First-principles data

r2SCAN+U run on In2VF4 [I4/mmm] finished: mean atoms-in-molecules (AIM) basin volume for In = 26.5 Å3, mean atoms-in-molecules (AIM) basin volume for V = 9.8 Å3, mean atoms-in-molecules (AIM) basin volume for F = 13.9 Å3
r2SCAN+rVV10 run on Na6BaI8 [Fm-3m] finished: average QTAIM charge of Na = 0.87 e, average QTAIM charge of Ba = 1.46 e, average QTAIM charge of I = -0.84 e
r2SCAN+U run on AgCoPO4 [I-4] finished: average volume per atom = 14 Å^3/atom [experimental value: AgCoPO4 (P-1): volume 11.54 Å³/atom (diffraction)]
r2SCAN meta-GGA run on CoRh4CuGa2 [P4/mmm] finished: real part ε_1 of the complex permittivity for 633 nm light = -1.4, imaginary permittivity ε″ at 633 nm = 26